compound, space group, case, method, V/N [Å³/atom], experimental value
Cs3TlF4, R3m, -2% biaxial strain in the (0001) plane, r²SCAN, 26, -
hcp elemental cadmium, -, at 1.5 GPa, r2SCAN+SOC, 21, Cd (P63/mmc) at ambient pressure: volume 21.59 Å³/atom (diffraction)